r2SCAN gives tetragonal Ag<sub>9</sub>Ru<sub>10</sub>Zr<sub>5</sub>Sc<sub>10</sub>Si (I4, No. 79) a crystallographic density D<sub>x</sub> of 7.87 g/cc, an energy above the convex hull of competing phases of 86 meV atom⁻¹, a cohesive energy of 5.12 eV/atom and a total density of states (TDOS) at E<sub>F</sub> of 0.30 per eV per atom.
r2SCAN gives the (01-12) face of rhombohedral Zr<sub>5</sub>CN<sub>4</sub> (R-3m, No. 166) a work function Φ of 3.09 eV.
r2SCAN predicts that the (11-1) surface of Nd2Re3B6 (C2/c) has a work function Φ of 3.37 eV.
r2SCAN+rVV10 predicts that monoclinic LiGeO<sub>2</sub>F (C2/m, No. 12) has a magnetic moment of 0.00 μB/atom.
HSE06 gives spinel Rh<sub>2</sub>FeS<sub>4</sub> a computed electronic band gap of 1.44 eV.
r2SCAN gives trigonal SnHf<sub>2</sub>B<sub>3</sub> (P-3m1, No. 164) a surface energy weighted by Wulff facet area fractions of 0.96 J/m^2, a Wulff area fraction of the main facet family of 73 %, a flatness of the minimum-surface-energy crystal shape of 4.95, an elongation of the equilibrium morphology of 1, a Wadell sphericity of the Wulff polyhedron of 0.62 and an energy of formation for a particle 5 nanometres in size of -0.657 eV/atom.
HSE06 predicts that orthorhombic rubidium tetrathiomolybdate (Pnma, No. 62) has a computed electronic band gap of 2.29 eV.
PBEsol predicts that tetragonal HfLi<sub>2</sub>Ge<sub>2</sub> (I4/mmm, No. 139) has an atomic volume of 15.9 Å³/atom.
r2SCAN+rVV10 gives rhombohedral Zn<sub>5</sub>Sr<sub>4</sub>Na<sub>2</sub>Si<sub>5</sub> (R3m, No. 160) an atomic volume of 22.8 Å³/atom.
HSE06 predicts that rhombohedral Mn<sub>15</sub>KS<sub>15</sub>Cl (R3m, No. 160) has an atomic volume of 18.3 Å³/atom.
DD-r2SCANH with spin-orbit coupling predicts that scheelite strontium tungstate (I4<sub>1</sub>/a, No. 88) has an excess of the smallest direct bandgap over the fundamental bandgap at the DD-r2SCANH level of 0.00 eV.
HSE06 gives rhombohedral Si<sub>2</sub>S<sub>3</sub> (R-3, No. 148) a computed direct band gap of 3.87 eV.
r2SCAN predicts that RaAg2SnS4 (I222) has a formation energy from the elements of -0.91 eV/atom.
HSE06 gives triclinic HgMg<sub>2</sub>I<sub>6</sub> (P-1, No. 2) a computed electronic band gap of 3.45 eV.
r2SCAN predicts that the (211) face of defect chalcopyrite cadmium thioaluminate has an E<sub>surf</sub> of 0.68 J/m^2.
r2SCAN predicts that monoclinic Y<sub>2</sub>C<sub>2</sub>Te (C2/m, No. 12) has a magnetic moment of 0.00 μB/atom.
r2SCAN predicts that tetragonal BiSnPt<sub>6</sub> (I4/mmm, No. 139) has a formation energy from the elements of -0.24 eV/atom.
HSE06 gives trigonal W<sub>6</sub>PoSe<sub>6</sub>S<sub>5</sub> (P31m, No. 157) a computed electronic band gap of 1.36 eV.
r2SCAN gives Ti7MoN8 (P63/mmc) a formation energy from the elements of -1.72 eV/atom.
r2SCAN predicts that PbO (Ibam) has a magnetic moment of 0.00 μB/atom.
HSE06 predicts that tetragonal cadmium cyanamide (I-42d, No. 122) has a computed direct band gap of 4.11 eV and a computed band gap including spin-orbit coupling of 3.78 eV.
r2SCAN+rVV10 predicts that the (015) face of orthorhombic Th<sub>2</sub>NiN<sub>3</sub> (Immm, No. 71) has a work function Φ of 2.64 eV.
r2SCAN+rVV10 gives orthorhombic Sc<sub>2</sub>Ac<sub>2</sub>PbS<sub>7</sub> (Cmc2<sub>1</sub>, No. 36) a magnetic moment of 0.00 μB/atom.
r2SCAN+rVV10 gives Ta6RhSe2 (I4/mmm) a formation energy from the elements of -0.44 eV/atom.
HSE06 predicts that monoclinic gallium niobate (C2/m, No. 12) has a formation energy from the elements of -2.44 eV/atom.
r2SCAN predicts that a neutral Ni vacancy in tetragonal Al<sub>4</sub>Pd<sub>2</sub>Ni<sub>13</sub>Ta (P4/m, No. 83) (Ni-rich) has a defect formation enthalpy ΔH<sub>f</sub> of 1.56 eV.
r2SCAN gives the (0001) face of hexagonal ZnRbP (P6<sub>3</sub>/mmc, No. 194) an E<sub>surf</sub> of 0.47 J/m^2.
r2SCAN predicts that the (101) face of monoclinic Sc<sub>5</sub>O<sub>7</sub> (C2/m, No. 12) has a work function Φ of 2.69 eV.
r2SCAN gives cubic Ga<sub>15</sub>Ir<sub>16</sub>Os<sub>16</sub>Ti<sub>16</sub>Ge (I-43m, No. 217) a B<sub>0</sub> of 260 GPa.
r2SCAN+rVV10 gives rhombohedral Sb<sub>4</sub>Se<sub>3</sub> (R-3m, No. 166) a crystallographic density D<sub>x</sub> of 6.04 g/cc, an energy above the convex hull of competing phases of 22 meV atom⁻¹, a cohesive energy of 2.94 eV/atom and a total density of states (TDOS) at E<sub>F</sub> of 0.07 per eV per atom.
r2SCAN gives trigonal Y<sub>2</sub>Cs<sub>3</sub>I<sub>9</sub> (P-3m1, No. 164) an atomic volume of 47.5 Å³/atom. Measurements on Y2Cs3I9 (P63/mmc) find a volume of 46.51 Å³/atom (diffraction).
PBEsol gives tetragonal PdW<sub>2</sub>Ta (P4/nmm, No. 129) (compare: mixture) a volume calculated with the PBEsol functional of 15.83 Å³/atom and a PBEsol formation energy of -0.200 eV/atom.